First-principles data

Within HSE06, Co<sub>4</sub>ZnMgS<sub>8</sub> in F-43m (-3% biaxial strain in (111), no Poisson relaxation) is found to have a mean distance to the nearest neighbour of 2.234 Å, a shortest distance from S to its first shell of neighbours of 2.207 Å and a longest distance from S to its first shell of neighbours of 2.327 Å. Au<sub>9</sub>CoAg<sub>2</sub> in C2/m was studied in MACE-MPA-0 (machine-learned potential), where its formation energy equals 0.05 eV/atom. BaSr2MgSb2O in I4mm was studied in r2SCAN, where its formation energy equals -1.53 eV/atom. WSi in P2<sub>1</sub>3 was studied in PBEsol, where its density of states within about 0.2 eV of the Fermi level equals 0.579 states/eV per atom. Within PET-OMat-S (machine-learned potential), Ag<sub>3</sub>CoSc<sub>4</sub> in P4/mmm (uniaxial strain ε = +2.4% along [001]) is found to have a volume of 19.1 Å³/atom. MgCd3S4 in R3m was studied in PBEsol, where its mean electron effective mass equals 0.15 m_e. Within LDA, C16H8S3 in P212121 is found to have a mean electron effective mass of 4.02 m_e. Sn<sub>2</sub>InZn<sub>2</sub> in I4/mmm was studied in r2SCAN, where its volume equals 23.5 Å³/atom. GeSiO4 in I41md (-1.5% biaxial strain in the (001) plane) was studied in r2SCAN, where its energy relative to the unstrained cell equals 5.938 meV/atom and its mean in-plane stress, positive in tension equals -7.685 GPa. GaAl5As4Sb2 in P3m1 was studied in HSE06, where its formation energy equals -0.45 eV/atom. ordered Sn<sub>0.625</sub>Ge<sub>0.375</sub>O in P4mm (+0.75% (001) biaxial strain) was studied in LDA (remark: doubtful: the gap is so narrow that the bands may be inverted), where its mean electron effective mass equals 0.25 m_e. Pd<sub>9</sub>MnTa<sub>2</sub> in I4/mmm (I4/mmm configuration, 67% heteroatomic pairs) was studied in PET-OMat-S (machine-learned potential) (remark: not the ground state), where its volume equals 15.5 Å³/atom. Zn<sub>13</sub>Fe in C2/m was studied in r2SCAN, where its volume equals 13.9 Å³/atom. In the lab, it shows a volume of 14.66 Å³/atom (293 K, diffraction). Within r2SCAN, Al<sub>4</sub>AgIrSc<sub>2</sub> in Amm2 (-1.5% (010) biaxial strain) is found to have a density of states within about 0.2 eV of the Fermi level of 0.426 states/eV per atom, an energy relative to the unstrained cell of 4.927 meV/atom and a mean in-plane stress, positive in tension of -2.958 GPa. Within evGW0@r2SCAN, AlZn<sub>3</sub>ScO<sub>6</sub> in R3m (external pressure of 4.5 GPa) is found to have a calculated band gap of 4.59 eV. Ga<sub>3</sub>FeSc<sub>3</sub>Ge<sub>2</sub> in P-62m (+2% biaxial strain in (10-10), no Poisson relaxation) was studied in r2SCAN, where its mean distance to the nearest neighbour equals 2.603 Å, its shortest distance from Ga to its first shell of neighbours equals 2.541 Å and its longest distance from Ga to its first shell of neighbours equals 2.690 Å.